Calculated properties

Compound & Space group & System & Functional & Remark & Result & expt. \\
\hline
fluorite-type nickel disilicide & - & ε = +3% along [110], all other strain components zero & r2SCAN & - & average nearest-neighbor distance 2.343 angstrom; distance from silicon to the closest atom in its first coordination shell 2.343 angstrom; maximum distance from Si to its first-shell neighbors 2.369 angstrom & - \\
Hg₃Ag & Cmmm, #65 & - & SOGGA & - & compression modulus 70 GPa & - \\
famatinite Cu₃SbS₄ & I4̄2m, #121 & -1% uniaxial strain parallel to [100] & r2SCAN & - & lattice constant c 10.78 angstrom; D_calc 4.734 g/cm³; average nearest-neighbor distance 2.305 angstrom; distance from copper to the closest atom in its first coordination shell 2.285 angstrom; maximum distance from Cu to its first-shell neighbors 2.295 angstrom; average strain perpendicular to the loading direction 0.386 % & unstrained Cu3SbS4 (famatinite, I-42m): a = 5.38, c = 10.76 Å, density 4.687 g/cm³ (299 K, X-ray density) \\
LaHCl2 & R3m & - & r2SCAN+D3(BJ) & - & length of lattice vector a 4.037 angstrom; lattice constant c 19.32 angstrom; D_calc 3.851 g/cm³; average nearest-neighbor distance 2.630 angstrom; average distance from H to its 3 nearest neighbors 2.331 angstrom & - \\
AgPt₂Zn & I4̄m2, #119 & - & PET-OMat-S (machine-learned potential) & - & modulus of rigidity (Hill average) 36.68 GPa; aggregate Young's modulus Y (VRH) 102.3 GPa; C11 188.4 GPa; C12 143.5 GPa; C13 148.3 GPa; C33 191.6 GPa & - \\
Cs₂K₂Cd₄AsP₃ & Cm, #8 & - & r2SCAN & - & directionally averaged hole effective mass (harmonic mean) 0.120 m₀; highest Γ-point phonon frequency of the simulation cell 294.6 cm^-1; excess enthalpy over a mechanical mixture of P3̄m1 CsKCd₂P₂ and P3̄m1 CsKCd₂As₂ 2.059 meV per atom & - \\
Sc2Ni2Sn & Cmmm & - & PBEsol & - & formation energy -0.64 eV per atom & - \\
InGaS₂Se & Cmc2₁, #36 & -2.25% uniaxial strain parallel to [010] & rVV10 & - & strain energy per atom 1.533 meV per atom; tension-positive uniaxial stress -0.929 GPa & - \\
TaWV2S8 & Pmm2 & +0.8% biaxial strain in the (010) plane & r2SCAN+D3(BJ) & without LO-TO splitting & highest Γ-point phonon frequency 417 cm^-1 & - \\
Y₂Ir₃Ga & R3̄m, #166 & - & PET-OMat-S (machine-learned potential) & - & V/N 18.1 Å³/atom & - \\
hcp scandium & - & - & LDA & - & V/N 22.5 Å³/atom & volume 24.97 Å³/atom (diffraction) \\
LuTiNO₂ & I2₁2₁2₁, #24 & lattice parameters set to LaTiNO₂ values & HISS & - & theoretical minimum direct energy gap 3.302 eV & - \\
Na₂NiSnTe₄ & I4̄, #82 & - & MACE-MPA-0 (machine-learned potential) & - & lowest ω_opt(Γ) (< 0 if imaginary) -44.52 cm^-1 & - \\
Mo₃Al & Immm, #71 & - & PBEsol & without LO-TO splitting & highest Γ-point phonon frequency 374 cm^-1 & - \\
monoclinic hafnium oxide & - & - & r2SCAN & - & min. NN distance for Hf 2.041 angstrom & - \\
Ba₂Te₃S & P1, #1 & - & WC & doubtful: it includes the strain energy of another functional's geometry & formation energy -1.20 eV per atom & - \\
tungsten dioxide & Fm3̄m, #225 & under biaxial strain of -0.5% in the (001) plane & HSE06 & - & V/N 10.0 Å³/atom & unstrained WO2 (P21/c): volume 11.09 Å³/atom (diffraction) \\
CaMgY₄O₈ & Amm2, #38 & - & r2SCAN+D3(BJ) & - & formation energy -3.54 eV per atom & - \\
TiSiO4 & I-4 & +3% biaxial strain in the (001) plane, other dimensions held & rigid-ion Morse (force field) & - & strain energy per atom 24.29 meV per atom; ⟨σ∥⟩ (tension positive) 6.103 GPa & - \\
MoRu₅Si₄ & P4/mmm, #123 & - & HSE06 & - & formation energy -0.70 eV per atom & - \\
Ti₃Co₄Zn & R3̄m, #166 & - & r2SCAN & - & length of lattice vector a 4.151 angstrom; lattice constant c 20.40 angstrom; D_calc 7.278 g/cm³; average nearest-neighbor distance 2.504 angstrom & - \\
Ta₂WMo₂C₅ & P3m1, #156 & - & PBEsol & - & room-temperature resistivity 33.9 μΩ·cm & - \\
Ca₃BeN₂O & P4/mmm, #123 & - & PBEsol & without LO-TO splitting & highest Γ-point phonon frequency 1227 cm^-1 & - \\
Au₃AsTe₄ & I4̄2m, #121 & +2.25% (001) biaxial strain, out-of-plane dimension fixed & r2SCAN+D4 & - & average DOS within approximately ±0.2 eV of the Fermi level 0.450 states/eV per atom; strain energy per atom 11.33 meV per atom; ⟨σ∥⟩ (tension positive) 2.527 GPa & - \\